First-principles data

DD-RSH-CAM with spin-orbit coupling gives monoclinic Sr3La4O9 (space group Cc) a calculated excess of the least direct gap over the band gap by DD-RSH-CAM of 0.02 eV.

r²SCAN gives hexagonal Ir2Si3 (space group P6_3/mmc) a volume of 15 Å³/atom.

r²SCAN predicts that monoclinic MnCo4Sn6 (space group Cm) has a volume of 18 Å³/atom.

r²SCAN predicts that rhombohedral Li4Sn3O8 (space group R-3m) has an energy of formation of -2.0 eV/atom.

r²SCAN predicts that La3Ga4 (space group Immm) has a calculated band gap of 0.0 eV.

r²SCAN predicts that orthorhombic SmPdAl (space group Pnma) has a shear modulus of 32 GPa and a Young's modulus of 85 GPa.

r²SCAN predicts that the (11-22) surface of V5CAs3 (space group P63/mcm) has a surface energy of 1.2 J/m2.

r²SCAN predicts that the (312) CuAl2-type Zr2Ni surface (non-spin-polarized) has a work function of 3.8 eV.

r²SCAN+rVV10 predicts that Sc6SbSe4 (space group Cmcm) has a density of 5.04 g/cm³, an energy above competing phases of 44 meV/atom, a cohesive energy of 5.10 eV/atom and a states at Fermi level of 0.69 per eV per atom.

HSE06 gives triclinic Ra2As2O7 (space group P-1) a calculated least direct gap of 5.35 eV.

r²SCAN gives tetragonal silver gallium telluride (space group I-42d) a density of 5.85 g/cm³, an energy above competing phases of -40 meV/atom and a cohesive energy of 2.90 eV/atom. In experiments on AgGaTe2 (I-42d), the density is 6.08 g/cm³ (chalcopyrite, 298 K) and the cohesive energy is 2.81 eV per atom (mass spectrometry).

GGA-PBEsol predicts that cubic MgNi2Sb (space group Fm-3m) has a shear modulus of 46 GPa and a Young's modulus of 123 GPa.

r²SCAN predicts that a Vac_{Pd} (q = 0) center in orthorhombic La2Pd3Al2 (space group Cmcm) (Pd-rich conditions) has a defect formation energy of 1.7 eV.

r²SCAN gives orthorhombic Sc2MgIr3 (space group Cmmm) a net moment of 0.0 μB/atom.

G0W0@r²SCAN gives perovskite zinc metagermanate (space group Pnma) (start: r²SCAN, carriers: electrons) an electron mass by G0W0, in the lightest direction of 0.25 mₑ, an electron mass by G0W0, in the heaviest direction of 0.27 mₑ, an assured density-of-states mass of the electrons by G0W0 of 0.26 mₑ, a complexity factor of the electrons by G0W0 of 1 and an assured complexity factor of the electrons by G0W0 of 1.

HSE06 gives hexagonal La3CuSiS7 (space group P6_3) a calculated least direct gap of 2.81 eV and a calculated band gap with spin-orbit coupling of 2.64 eV.

HSE06 predicts that tetragonal CaLaFeO4 (space group I4mm) has an energy of formation of -2.8 eV/atom.

r²SCAN+rVV10 gives tetragonal TaGeAs (space group P4/nmm) a shear modulus of 108 GPa and a Young's modulus of 266 GPa.

HSE06 predicts that triclinic Sr7Mn4FeSb4O24 (space group P1) has a volume of 12 Å³/atom.

r²SCAN predicts that beta-calcium pentafluoroaluminate has a volume of 13 Å³/atom. In the lab, CaAlF5 (C2/c) shows a volume of 13.09 Å³/atom (diffraction).

r²SCAN+rVV10 predicts that hexagonal MoTe (space group P6_3/m) has an elongation of the equilibrium shape of 6.81, a flatness of the equilibrium shape of 1, a mean surface energy of the equilibrium shape of 0.243 J/m², a formation energy of a 5 nm particle of -0.166 eV per atom and a sphericity of the equilibrium shape of 0.67.

r²SCAN+rVV10 predicts that BaAg2S2 (space group P-3m1) (no spin) has a volume of 24 Å³/atom. Experiment gives BaAg2S2 (P-3m1) a volume of 23.97 Å³/atom (diffraction).

DD-r²SCANH with spin-orbit coupling predicts that delafossite copper indium oxide has a calculated band gap of 2.2 eV.

r²SCAN predicts that monoclinic sodium diuranate (space group C2/m) has a volume of 15 Å³/atom.